First-principles data

compound  symmetry  system  theory  remark  calculated bandgap energy [eV]  expt.
monoclinic InGa5Te3Se3  Cm  ε_biax = +1% in the (001) plane  HSE06+D3(BJ)  -  1.69  -
tetragonal MgAu2GeSe4  I-42m  -  rSCAN  -  0.00  -
monoclinic Ti2TaNbCo4Al4  Cm  ε_biax = +3% in the (001) plane  GGA-PBEsol  -  0.00  -
monoclinic La3In4Ge2  C2/m  ε_biax = +3% in the (001) plane  GGA-PBEsol  -  0.00  -
trigonal ordered HfS1.5Te0.5  P3m1  cell parameters taken from Pt2S3Te  HSE06+D3(BJ)  doubtful: it relaxed to a cell whose proportions differ from the given one's by over 8%  0.00  -
sphalerite ZnSe  -  initial symmetry R3m  WC  -  1.17  band gap = 2.67 eV (cubic, 300 K)
rhombohedral K2CdSnBr6  R3  -  DD-RSH-CAM  -  3.29  -
cubic MgScIr4  F-43m  ε_[111] = -0.5%, uniaxial  HSE  -  0.00  -
tetragonal Ba2Au4Zn3Ga  P-4m2  +4.5% (001) biaxial strain, out-of-plane dimension fixed  DFT-LDA  -  0.00  -
Al2Te3  I41md  on the lattice of Ga2Te3  DFT-LDA  -  1.57  unstrained Al2Te3 (phase not stated): band gap = 2.5 eV
tetragonal Ca2Ni2O5  P4/mmm  -  HSEsol  doubtful  0.86  -
hexagonal Ta6AlGaP  P-6  cell parameters taken from Zr6AlGaP  HSEsol  -  0.00  -
monoclinic MgCdGe2As4  C2  I-4 ordering  TASK  -  1.28  -
tetragonal LaFeO3  P4mm  -  r2SCAN+rVV10  -  1.59  -
tetragonal Ag2Bi2ZrO4Se2  I4/mmm  -  r²SCAN  -  0.94  -
SrRuO3  I4/mcm  -  DFT-LDA  -  0.00  SrRuO3 (Pnma): band gap = 0 eV (a metal, no gap)